compound & symmetry & system & functional & remark & result & experiment \\
\hline
PtNi3Zn4 & R3 & - & WC & - & density of states within about 0.2 eV of the Fermi level 0.492 states/eV per atom & - \\
Al$_{2}$S$_{3}$ & R$\bar{3}$c & - & HSEsol & - & calculated band gap 3.31 eV & Al2S3 (α, P61): band gap = 4.1 eV (300 K) \\
ZnMgO$_{2}$ & C2/m & - & r2SCAN & doubtful: it includes the strain energy of another functional's geometry & energy of formation -2.30 eV per atom & - \\
wurtzite InSb & P63mc & - & PBEsol & doubtful & shear modulus (Hill average) 18.89 GPa; Young's modulus (Hill average) 49.41 GPa; elastic constant C11 69.31 GPa; elastic constant C12 35.05 GPa; elastic constant C13 22.79 GPa; elastic constant C33 85.35 GPa & InSb (F-43m): shear modulus = 23 GPa (isotropic average); InSb (zincblende, F-43m): Young's modulus = 61.9 GPa (isotropic polycrystal average) \\
SnTi$_{2}$Ba$_{3}$O$_{9}$ & Pmm2 & - & PBEsol & - & volume 13.2 Å³ per atom & - \\
TiCa$_{2}$SiO$_{6}$ & P4/mmm & +1% [110] uniaxial strain & PBEsol & doubtful & hole mass (harmonic mean over directions) 1.064 m_e & - \\
Al$_{7}$PtTi$_{4}$ & Pmmm & - & EAM (force field) & without LO-TO splitting & top optical phonon 296 cm⁻¹ & - \\
zinc-blende ZnTe & - & - & PBEsol & doubtful & mean electronic relative permittivity 9.125; long-wavelength refractive index (mean over directions) 3.021 & electronic permittivity = 7.28 (sphalerite), refractive index = 3.01 (cubic, point group -43m, single crystal, at 616 nm) \\
FeTiLa$_{2}$O$_{6}$ & Fm$\bar{3}$m & - & LAK & - & density of states within about 0.2 eV of the Fermi level 0.247 states/eV per atom; spin polarisation near the Fermi level -98.28 %; largest spin moment on one atom 3.842 μB & - \\
NiSi$_{2}$ & I4/mcm & - & PBEsol & - & volume 12.2 Å³ per atom & NiSi2 (Fm-3m): volume = 13.17 Å³/atom (diffraction) \\
In$_{2}$PAs & Pm & +1% (001) biaxial strain & r2SCAN0 & - & calculated smallest direct gap 1.658 eV & - \\
TiHfSn$_{2}$O$_{6}$ & Fm$\bar{3}$m & - & LDA & - & volume 12.5 Å³ per atom & - \\